* BiSb₃SeTe₅ (#1), bromine atom occupying a tellurium lattice site (Br_Te) (next to 1 Bi and 5 Sb), sublattice concentration 1/15: PBEsol unit-cell edge length a 4.265 Å, b 7.436 Å, cell parameter along the c axis 10.18 Å, mean dopant–neighbour distance over the 6 closest atoms 3.207 Å, relative change in volume per atom 0.219 %
* TaWS4 (P-6m2), Al substituting for W, 1 in 4: rev-vdW-DF2 unit-cell edge length a 3.279 Å, cell parameter along the c axis 12.20 Å, mean dopant–neighbour distance over the 6 closest atoms 2.441 Å, relative change in volume per atom 1.535 %
* Ti₂HfCN₂ (#156): r2SCAN unit-cell edge length a 3.104 Å, cell parameter along the c axis 7.538 Å
* NaMnO₂ (#13), magnesium atom occupying a sodium lattice site (Mg_Na), sublattice concentration 1/8: PBE unit-cell edge length a 2.892 Å, b 6.249 Å, cell parameter along the c axis 5.643 Å, mean dopant–neighbour distance over the 6 closest atoms 2.192 Å, relative change in volume per atom -1.711 %
* Pb₃Hf₃N₈ (#44), sulfur atom occupying a nitrogen lattice site (S_N) (site 4 of 4), sublattice concentration 1/16: PBE unit-cell edge length a 6.688 Å, b 6.674 Å, cell parameter along the c axis 9.692 Å, mean dopant–neighbour distance over the 4 closest atoms 2.653 Å, relative change in volume per atom 4.701 %
* ordered Si₀.₈₇₅Ge₀.₁₂₅ (#111), ε_biaxial = +2.4%, strain plane (001): PBEsol unit-cell edge length a 5.592 Å, cell parameter along the c axis 5.354 Å
* CrMn2GaN (Pmm2): LDA unit-cell edge length a 3.696 Å, b 3.715 Å, cell parameter along the c axis 7.435 Å
* HfWN2 (P-6m2): PBE unit-cell edge length a 2.966 Å, cell parameter along the c axis 5.753 Å
* chalcopyrite ZnGeP2 (I-42d), Au substituting for Zn, 25% Au: r2SCAN unit-cell edge length a 5.439 Å, cell parameter along the c axis 10.85 Å, mean dopant–neighbour distance over the 4 closest atoms 2.396 Å, relative change in volume per atom 0.907 %
* OsRuAl₄ (#12): PBEsol unit-cell edge length a 8.925 Å, b 3.141 Å, cell parameter along the c axis 6.277 Å
* Ti₈C₅ (#166): PBE unit-cell edge length a 6.133 Å, cell parameter along the c axis 14.88 Å; vs lab value: a = 6.115, c = 14.9 Å (trigonal ordered)
* Sn₄Si₄C₅Ge₃ (#6), phosphorus atom occupying a carbon lattice site (P_C) (next to 3 Si), dopant: P, 10%: r2SCAN unit-cell edge length a 6.488 Å, b 3.593 Å, cell parameter along the c axis 12.15 Å, mean dopant–neighbour distance over the 3 closest atoms 2.354 Å, relative change in volume per atom 4.201 %
* SiSSe, bismuth atom occupying a selenium lattice site (Bi_Se) in a sheet, sublattice concentration 1/12: LDA unit-cell edge length a 3.336 Å, vertical distance between the top and bottom atoms 3.285 Å, mean dopant–neighbour distance over the 3 closest atoms 2.846 Å, change in the in-plane area per atom -0.616 %
* ordered W₀.₅Mo₀.₅S₁.₇₅Se₀.₂₅ (#156), vanadium atom occupying a molybdenum lattice site (next to 3 S and 3 Se), dopant: V, 25%: PBE+D3(BJ) unit-cell edge length a 3.165 Å, cell parameter along the c axis 24.25 Å, mean dopant–neighbour distance over the 6 closest atoms 2.399 Å, relative change in volume per atom -0.487 %
* ordered In₂Si₀.₅Ge₁.₅O₇ (#166): PBE unit-cell edge length a 6.956 Å, cell parameter along the c axis 16.80 Å
* cubic SrTiO3 (Pm-3m), Nb substituting for Ti, 1 in 8: PBE unit-cell edge length a 3.954 Å, mean dopant–neighbour distance over the 6 closest atoms 1.983 Å, relative change in volume per atom 1.283 %
* WAl12 (Im-3): r2SCAN unit-cell edge length a 7.532 Å; vs lab value: a = 7.58 Å (powder diffraction)
* wurtzite CdSe: PBE unit-cell edge length a 4.374 Å, cell parameter along the c axis 7.142 Å, density 5.371 g/cm³, avg. NN distance rNN 2.677 Å, closest atom–atom distance 2.677 Å; vs lab value: a = 4.299, c = 7.01 Å (hexagonal), density = 5.74 g/cm³ (300 K)
* AgCuAl₂ (#99), lithium atom occupying a silver lattice site (Li_Ag), sublattice concentration 1/8: PBEsol unit-cell edge length a 2.799 Å, cell parameter along the c axis 7.557 Å, mean dopant–neighbour distance over the 12 closest atoms 2.770 Å, relative change in volume per atom -0.642 %
* β′-MoO₃ (#14): PBEsol unit-cell edge length a 7.253 Å, b 7.648 Å, cell parameter along the c axis 10.67 Å, interaxial angle β in the conventional cell 132.6 deg; vs lab value: a = 7.425 Å (neutron powder diffraction, on the paper's own axes)
* ordered W₀.₇₅Mo₀.₂₅ (#65), zirconium atom occupying a tungsten lattice site (Zr_W) (site 4 of 4), dopant: Zr, 16.7%: PBEsol unit-cell edge length a 3.168 Å, b 4.527 Å, cell parameter along the c axis 18.01 Å, mean dopant–neighbour distance over the 8 closest atoms 2.826 Å, relative change in volume per atom 3.264 %
* InScS₃ (#194): PBE unit-cell edge length a 4.163 Å, cell parameter along the c axis 15.74 Å
* ZnInAlS₄ (#82), germanium atom occupying an indium lattice site (Ge_In), sublattice concentration 1/5: LDA unit-cell edge length a 5.207 Å, cell parameter along the c axis 10.78 Å, mean dopant–neighbour distance over the 4 closest atoms 2.399 Å, relative change in volume per atom -0.624 %
* CuHFCl (#160), at a (0001) biaxial strain of -1%, indices referred to the ordered structure's axes: PBE+D3(BJ) unit-cell edge length a 3.815 Å, cell parameter along the c axis 16.33 Å